First-principles data

## Cd2LiGe in F-43m, no. 216
PET-OMAD-S (machine-learned potential) results
elastic tensor component C11: 48.17 GPa
elastic tensor component C12: 57.80 GPa
elastic tensor component C44: 8.40 GPa

## MnZrO3 in R3c, no. 161
DFT-PBE results
remark: not the ground state
average electron effective mass: 2.27 m_e

## Sn3Sb4 in P6_3/m, no. 176
DFT (LDA) results
elastic tensor component C44: 1.18 GPa
ν_H: 0.457
longitudinal wave velocity of the polycrystalline aggregate: 1.984 km s⁻¹
transverse wave speed c_T in a polycrystalline solid: 0.561 km s⁻¹
θ_D from elastic constants: 57.21 K

## ordered W0.5Mo0.5Se2, atomically thin sheet, biaxially strained in plane by +2.4%
Stillinger-Weber (force field) results
strain energy E_s: 15.49 meV per atom
average in-plane stress (tensile positive): 3.142 N/m

## HfTiTaN3 in P-3m1, no. 164
DFT-r2SCAN results
mean density of states in a window of roughly ±0.4 eV centred on E_F: 0.385 states/eV per atom

## Ga2AlN3 in P3m1, no. 156, ordering with P3m1 symmetry, 33% of pairs unlike
DFT-PBE results
computed band gap: 2.5 eV
experimental value: Ga2AlN3 (alloy, P63mc): band gap = 4.09 eV (film, photoluminescence peak)

## bcc Fe in Im-3m
DFT (LDA) results
volume per atom: 10 Å^3/atom
experimental value: volume = 11.84 Å³/atom (diffraction)

## cotunnite-type CaH2 in Pnma, +4.5% shear strain between [001] and [100]
DFT-PBEsol results
computed band gap: 2.8 eV